| formula | symmetry | case | functional | remark | result | experiment |
|---|---|---|---|---|---|---|
| CSi₆Sn | Cm | - | PET-OMAD-S (machine-learned potential) | - | v_t (polycrystal) 3.778 km/s; Θ_D (elastic) 473.3 K | - |
| Z phase (CrNNb) | - | +1% uniaxial strain along [001] | DFT (PBEsol) | - | average volume per atom 11.0 Å^3/atom | unstrained CrNNb (P4/nmm): volume = 11.36 Å³/atom (diffraction) |
| ordered Mg₀.₅Cd₀.₅B₂ | Pmmm | - | r²SCAN+D4 | doubtful: it includes the strain energy of another functional's geometry | energy relative to the composition-weighted average of MgB₂ and CdB₂ in their P6/mmm forms 17.29 meV/atom | - |
| GaNiPd | P4/nmm | - | BEEF-vdW | - | theoretical band gap E_g 0.00 eV | - |
| AsAuSr₂ | Fm3̄m | - | DFT (r2SCAN) | - | crystallographic density D_x 6.724 g cm⁻³; mean nearest-neighbour distance 3.298 angstrom; cell parameter a 7.616 angstrom; average Sr-site bond length (8 nearest neighbors) 3.298 angstrom | - |
| BMg₃N₃ | P4/mmm | -1.5% biaxial strain in the (001) plane | DFT (PBEsol) | without LO-TO splitting | highest Γ-point phonon frequency 1755 1/cm | - |
| Nb₃V | P4/mmm | - | WC | - | average volume per atom 16.5 Å^3/atom | - |
| Ag₂AsS₃ | Imm2 | -3% biaxial strain in the (100) plane | PET-OMat-S (machine-learned potential) | - | lowest q = 0 optical phonon frequency ν_opt (minus sign if imaginary) 41.08 1/cm | - |
| GaKTe₂ | I4̄2d | - | hybrid DFT (HSE06) | - | theoretical band gap E_g 2.18 eV | - |
| HfPtS₈V₂ | C2/m | on the lattice of HfSn2PtS8 | DFT (PBEsol) | - | magnetic moment 0.17 μ_B/atom | - |
| AsCu₃Se₄ | I4̄2m | +4.5% shear strain between [110] and [001] | PET-MAD-S 1.6 (machine-learned potential) | - | energy relative to the unstrained structure 5.019 meV/atom; shear stress component 1.589 GPa | - |
| BaCaO₆SrTe | Cm | - | hybrid DFT (HSE06) | - | theoretical band gap E_g 5.35 eV | - |